Computed values

Within PBE+D3(BJ), an ultrathin sheet of MoTaSe4 (space group C2/m, #12) (1L) is found to have a cleavage energy of 0.60 J m⁻².

Ta2Se (space group P4/nmm) was studied in vdW-DF-C09, where its electronic density of states near the Fermi level (within about 0.4 eV) equals 0.535 states/eV per atom.

Within vdW-DF-cx, VTi2CN2 (10-10) (space group P-3m1, #164) (10.4 Å thick layer) (remark: doubtful) is found to have an electronic density of states near the Fermi level (within about 0.2 eV) of 0.488 states/eV per atom.

Within DFT-PBE, SnTiO4 (010) (space group Cmmm, #65) (6.7 Å thick layer) is found to have a valence band maximum below the vacuum level of 7.51 eV.

The (11-20) surface of Ga2AlNP2 (space group P3m1) (5.5 Å film) was studied in MACE-MPA-0 (machine-learned potential), where its E_surf equals 0.65 J m⁻².

Within DFT-r2SCAN, zinc-blende magnesium selenide (110) (space group F-43m, #216) (16.8 Å thick layer) is found to have a valence band maximum below the vacuum level of 6.50 eV.

Within DFT-PBE, body-centered cubic potassium metal (111) (21.2 Å thick layer) (remark: doubtful: the k-mesh, or the interpolation on it, may be too coarse) is found to have an electronic density of states near the Fermi level (within about 0.2 eV) of 0.871 states/eV per atom.

In experiments on SrCl2 (Fm-3m), the band gap is 7.5 eV (Cl K and L2). Within HSE06@PBE, fluorite-type strontium chloride is found to have a computed E_g of 6.55 eV.

Within DFT-PBEsol, WTaN2 (space group Imm2, #44) is found to have an E_form of -0.85 eV per atom.

The (001) surface of Pb3S2Se (space group Immm) (12.7 Å film) was studied in DFT-PBEsol, where its valence band maximum below the vacuum level equals 4.53 eV.

Within revPBE, the point defect B(Si) in silicon (substituted fraction x = 1/32) is found to have a ΔE_sub of 0.70 eV.

Within DFT-PBE, the (101) surface of Pt3Al (space group I4/mcm) (6.7 Å film) is found to have an electronic density of states near the Fermi level (within about 0.2 eV) of 0.758 states/eV per atom.

Within DFT-PBE, the point defect Va(La)× in anti-Th3P4-type La4Sb3 (simulation box of 28 atoms) is found to have a mean radial displacement of the defect's first coordination shell (positive outward) of -0.015 Å and a largest displacement magnitude among host-lattice atoms of 0.327 Å.

Within SevenNet-l3i5 (machine-learned potential), Hg substituting for Ga in InGaZnO4 (space group R3m) (1 in 4) is found to have a ΔE_sub of 5.19 eV.

Within rev-vdW-DF2, a sheet of TaNbS2Se2 (space group Cm) (1 layer) is found to have an E_form of -0.96 eV per atom.

La3TeS2 (space group I4/mmm) was studied in PET-OMAD-S (machine-learned potential), where its average volume per atom equals 27.4 A^3/atom.

Measurements on MgO (Fm-3m) find a volume of 9.34 Å³/atom (diffraction). magnesia was studied in PET-OMat-S+D3(BJ) (machine-learned potential), where its average volume per atom equals 9.3 A^3/atom.

Experiment gives TiSi2 (Fddd) a work function of 3.95 eV. Within DFT-PBEsol, C54-titanium disilicide (001) (10.6 Å thick layer) is found to have a WF of 3.78 eV.

Within DFT-PBEsol, ZnCd2Te3 (010) (space group Imm2, #44) (6.7 Å thick layer) is found to have a mean distance to the closest neighbouring atom of 2.683 Å, an extent of the slab's atomic coordinates along the surface normal of 4.690 Å and a minimum atomic pair distance r_min of 2.631 Å.

Within PBE+D3(BJ), the point defect Al(Ga) (next to 1 Ga and 3 Se) in Ga3InTeSe3 (space group P3m1, #156) (substituted fraction x = 1/12) is found to have a cell length a of 3.917 Å, a unit-cell parameter c of 16.23 Å, a mean dopant-site bond length (CN = 4) of 2.474 Å and a relative change in volume per atom of -0.050 %.

Within DFT-PBE, rhombohedral germanium monotelluride (11-20) (6.3 Å thick layer) is found to have a mean distance to the closest neighbouring atom of 2.692 Å, an extent of the slab's atomic coordinates along the surface normal of 4.082 Å and a minimum atomic pair distance r_min of 2.573 Å.

Within DFT-PBEsol, a neutral Ta-on-Mo antisite in TaWMoP3 (space group P3m1) (24-atom cell, from the pure elements) is found to have a formation energy of -0.54 eV.

Within PBE+D3(BJ), an ultrathin sheet of gallium(II) selenide (space group P-6m2, #187) (2 layers thick) is found to have a mean distance to the closest neighbouring atom of 2.468 Å, a thickness between the outermost atoms of 12.79 Å and an average interlayer distance d of 7.962 Å.

Within PET-OMat-S (machine-learned potential), the point defect Al(B)× in AlB2N3 (space group Cm, #8) (36-atom supercell, referenced to the pure elements) (remark: doubtful: it includes the strain energy of another functional's geometry) is found to have a formation energy of 1.33 eV.